DFT results

La1 Si1 Te3 (#162); MACE-MPA-0+D3(BJ) (machine-learned potential); elastic constant C44: 7.60 GPa; Poisson's ratio (Hill average): 0.283
Cu2HgSnS4 (I-42m), at 2 GPa; MS2; computed band gap: 0.00 eV; vs experiment: Cu2HgSnS4 (I-42m) at ambient pressure: band gap = 0.9 eV (powder, diffuse reflectance)
Mo3 Ta4 (#139), uniaxial strain ∥ [100]: -2%; revTPSS; density of states within about 0.2 eV of the Fermi level: 0.774 states/eV per atom; energy relative to the unstrained cell: 5.242 meV/atom; uniaxial stress, positive in tension: -5.508 GPa
Fe5 Pt3 (#139), with the lattice vectors of Fe₅Co₃; GGA-PBEsol; density of states within about 0.2 eV of the Fermi level: 1.419 states/eV per atom; spin polarisation near the Fermi level: -39.59 %; elastic constant C11: 542.6 GPa; elastic constant C12: 156.5 GPa; elastic constant C13: 417.3 GPa; elastic constant C33: 273.4 GPa
Mn1 Te4 Ti1 (#164); r2SCAN+rVV10; volume: 27.2 Å³/atom
GaFeTa2O8 (Cm); MACE-MPA-0 (machine-learned potential); lowest optical phonon at the zone centre (negative if imaginary): 74.76 cm⁻¹
MnCo2Pt8 (C2/m), -2% biaxial strain in the (100) plane; PET-OMat-S (machine-learned potential); energy relative to the unstrained cell: 9.518 meV/atom; mean in-plane stress, positive in tension: -5.391 GPa
Ag2MgGeS4 (I-42m); TASK; hole mass (harmonic mean over directions): 3.295 m_e
Cd1 Cu4 Ni1 (#123), with the lattice vectors of Pt₄NiCd; HSE06 hybrid DFT; density of states within about 0.2 eV of the Fermi level: 0.301 states/eV per atom
Mg4 Ru1 Zn3 (#123); PET-OMat-S (machine-learned potential); formation energy: -0.05 eV/atom
Mg2Sc2Pt3 (R-3m), +3% biaxial strain in the (0001) plane, other dimensions held; GGA-PBEsol; computed band gap: 0.00 eV
YScCTe (P63mc); PET-OMAD-S (machine-learned potential); lowest optical phonon at the zone centre (negative if imaginary): 78.27 cm⁻¹
Fe1 Hf3 Ir2 (#123), (001) in-plane biaxial strain of +2.4%; r2SCAN meta-GGA (remark: doubtful); density of states within about 0.2 eV of the Fermi level: 0.634 states/eV per atom
Ag1 Cu2 Mn1 Se4 (#1); HSE06 hybrid DFT; largest spin moment on one atom: 4.131 μB
RuO4 (C2/c), at 1 GPa; DFT-LDA; mean electron effective mass: 2.20 m_e
Co1 Ni1 Pt1 (#156), (112̄0) in-plane biaxial strain of +3%; r2SCAN meta-GGA; computed band gap: 0.00 eV
Mg4Mo3WN8 (Imm2), -3% biaxial strain in the (001) plane; MGGAC; computed band gap: 0.67 eV
Ag2 Hg1 Se1 Si1 Te3 (#8), Cm chemical order, 50% hetero-pairs; r2SCAN meta-GGA; volume: 30.5 Å³/atom
Cd1 Te3 Zn2 (#36); LAK; hole mass (harmonic mean over directions): 0.285 m_e
Co2 Ga2 Yb1 (#139), (001) in-plane biaxial strain of -2%; MACE-MPA-0 (machine-learned potential); energy relative to the unstrained cell: 4.602 meV/atom; mean in-plane stress, positive in tension: -2.215 GPa
Ag1 Ba1 Mn1 Na1 O8 V2 (#156); PET-OMat-S (machine-learned potential); lowest optical phonon at the zone centre (negative if imaginary): -112.1 cm⁻¹
Ag3 Br1 I2 (#44); MS-PBEl; volume: 34.4 Å³/atom
As1 Cd4 Cs1 N2 (#123); GGA-PBEsol (remark: without LO-TO splitting); highest zone-center phonon frequency: 323 cm-1
Co1 Hf1 Ir1 Sc1 (#216); DFT-LDA; formation energy: -0.72 eV/atom